According to PET-OMAD-S (machine-learned potential), BiInPt2 in Pmn21, No. 31 (remark: doubtful: it relaxed to a cell whose proportions differ from the given one's by over 8%) has a cell volume per atom of 20 Å^3/atom. At the DFT-PBEsol level, rutile MnO2 (remark: not the ground state) shows a maximum spin magnetic moment on a single atom of 2.633 Bohr magnetons and a relative energy vs. the Fd-3m polymorph of -52.83 meV/atom. In experiments on MnO2 (P42/mnm), the ordered moment is 2.34 μB (rutile, for Mn, neutron scattering).